First-principles data

| crystal | symmetry | system | experimental value | functional | result |
|---|---|---|---|---|---|
| GeHf2O6 | C222 | at 2 GPa | - | HSE06@PBE | computed band gap 6.15 eV |
| rutile TiO₂ | P4₂/mnm, tetragonal | under biaxial strain of +0.5% in the (001) plane | unstrained TiO2 (P42/mnm): volume = 10.41 Å³/atom (diffraction) | revPBE | volume 10.9 Å³/atom |